LDA run on 2H-tungsten(IV) selenide (space group No. 194), [0001] axis strained uniaxially by -3% finished: theoretical band gap = 0.68 eV [lab value: unstrained WSe2 (P63/mmc): band gap = 1.35 eV (295 K, optical absorption and photoresponse)]
r2SCAN0 run on Hf3Ba4O10 (space group No. 139), at 2 gigapascals finished: theoretical band gap = 6.30 eV
HSE06 run on Rb2CsBr3F6 (space group No. 12) finished: theoretical band gap = 4.72 eV
HSE06 run on NbRb2SeBr4Cl (space group No. 107) finished: theoretical band gap = 2.18 eV
HSE06 run on CsInS2 (space group R-3m), on the lattice of TlInS2 finished: theoretical band gap = 3.30 eV
HSE06 run on Au3Pt (space group No. 187) finished: theoretical band gap = 0.00 eV
r2SCAN+rVV10 run on Ni4LuY3Sb4 (space group No. 215) finished: theoretical band gap = 0.37 eV
GW (G0W0@r2SCAN) run on MgBaC2N4 (space group No. 10) finished: theoretical band gap = 4.50 eV
PBEsol run on Fe7Co2 (space group No. 162) finished: theoretical band gap = 0.00 eV
HISS run on Ga2AlAs3 (space group P31m) finished: theoretical band gap = 1.85 eV
PBEsol+SOC run on Ti2Zn (space group P63/mmc), on the lattice of Ti2Al finished: theoretical band gap = 0.00 eV
QSGW run on ZnHfN2 (space group P3m1) finished: theoretical band gap = 3.75 eV
HSE06 run on VNb5CN5 (space group No. 156) finished: theoretical band gap = 0.00 eV
DSH run on In2O3 (diindium trioxide) (space group No. 58) finished: theoretical band gap = 3.41 eV [lab value: In2O3 (Ia-3): band gap = 2.89 eV]
DD-RSH-CAM run on Al3AsSb2 (space group I-4m2), -2.4% biaxial strain in the (001) plane finished: theoretical band gap = 1.51 eV
mBJ run on CdNa2STe (space group No. 156), +3.38% shear, axes [1-100] and [0001] finished: theoretical band gap = 2.56 eV